C3H9O3NS (P212121): calculated and measured properties

### Volume
| source | value | notes |
|---|---|---|
| r2SCAN+D4 | 8.35 Å³/atom | calculated |
| r2SCAN+rVV10 | 8.23 Å³/atom | calculated |
| expt. | 8.73 Å³/atom | 295 K, diffraction |